Computed values

Ag1 Al1 Co1 (P3m1, trigonal), keeping the CoCuAl lattice by PBE -> magnetic moment per atom 0.23 Bohr magnetons per atom
InAlP2 (R3m), on the lattice of GaAlP2 by PBEsol -> mean NN distance 2.319 Å, average nearest-neighbor distance at the 4-coordinate In site 2.423 Å
Ge1 N4 Sn2 (Pm, monoclinic), under 2 GPa pressure by PBE -> electron band mass 0.17 m_0
Al1 O6 Sc1 Y2 (P-6m2, hexagonal) by GW (G0W0 from PBEsol) -> calculated energy gap 5.54 eV
bromargyrite (silver bromide), -1% (111) biaxial strain by PBEsol -> electron band mass 0.18 m_0 [observed: unstrained AgBr (Fm-3m): electron mass 0.29 m_e (weighted average over directions)]
Mo5 W1 (C2/m, monoclinic), +1% (100) biaxial strain by PBEsol -> near-Fermi-level density of states (DOS, window half-width ≈ 0.2 eV) 0.579 states/eV per atom, total energy per atom referenced to zero strain 4.247 meV atom⁻¹, mean in-plane stress σ<sub>∥</sub> (positive = tensile) 4.496 GPa
MgZnO2 (P3m1) by PBEsol -> E<sub>form</sub> -2.06 eV atom⁻¹
TaReSe4 (P-6m2) by PBE (remark: doubtful: it includes the strain energy of another functional's geometry) -> E<sub>form</sub> -0.45 eV atom⁻¹
HgTe (F-43m), -0.8% uniaxial strain along [110] by PBE -> total energy per atom referenced to zero strain 0.245 meV atom⁻¹, uniaxial stress (+ tensile, − compressive) -0.275 GPa
YSc2InN4 (I-4m2), -1% uniaxial strain along [001] by PBEsol -> lowest zone-center optical phonon frequency (negative if imaginary) 136.4 1/cm
1T-cobalt ditelluride by rev-vdW-DF2 -> cell volume per atom 22.4 Å3/atom [observed: CoTe2 (Pnnm): volume 21.60 Å³/atom (diffraction)]
Bi1 Ca2 O6 Ta1 (P4/mmm, tetragonal) by RPBE -> near-Fermi-level density of states (DOS, window half-width ≈ 0.2 eV) 0.082 states/eV per atom
tungsten phosphide (WP) (P-6m2, hexagonal) by PBE+rVV10L -> total DOS at the Fermi energy 0.382 states/eV per atom, average Fermi velocity 6.800 10⁵ m/s
Ga2 In1 N3 (P6<sub>3</sub>mc, hexagonal), +3% [11-20] uniaxial strain by PET-OMat-S (machine-learned potential) -> cell volume per atom 13.4 Å3/atom
As2 In5 Sb3 (I-4m2, tetragonal), -1.5% (001) biaxial strain by vdW-DF2 (remark: doubtful) -> total energy per atom referenced to zero strain 2.414 meV atom⁻¹
B3 N2 P1 (Imm2, orthorhombic), uniaxial [100] strain of +1.6%, laterally clamped by LDA -> electron band mass 0.31 m_0
S4 Se1 Sn5 (Immm, orthorhombic), -1% (001) biaxial strain by PBE -> cell volume per atom 25.2 Å3/atom
C2 Nb1 Ta1 (R-3m, rhombohedral), +3.6% (0001) biaxial strain by PBE -> cell parameter a 3.282 Å, cell parameter along the c axis 15.15 Å, crystal density 10.50 g cm⁻³, mean NN distance 2.272 Å, shortest bond length from Ta to its first coordination sphere 2.267 Å, longest Ta–neighbour distance in the first coordination sphere 2.267 Å
Ga1 In1 Sb2 (P3m1, trigonal) by PBEsol -> cell volume per atom 31.6 Å3/atom
cubic rubidium lead iodide (Pm-3m, cubic) by PBE -> E<sub>form</sub> -1.13 eV atom⁻¹
Ge1 Si6 Sn1 (R3m, rhombohedral), under 2 GPa pressure by LDA -> calculated minimum direct band gap 0.264 eV
diamond-cubic germanium by SevenNet-0 (machine-learned potential) -> cell volume per atom 23.8 Å3/atom [observed: volume 22.64 Å³/atom (298 K, diffraction)]
C1 Hf3 N2 (P2/m, monoclinic) by PBE -> calculated energy gap 0.00 eV
monoclinic hafnium oxide (P2<sub>1</sub>/c, monoclinic), (001) in-plane biaxial strain of -2.25%, no out-of-plane cell relaxation by r2SCAN -> mean in-plane stress σ<sub>∥</sub> (positive = tensile) -14.54 GPa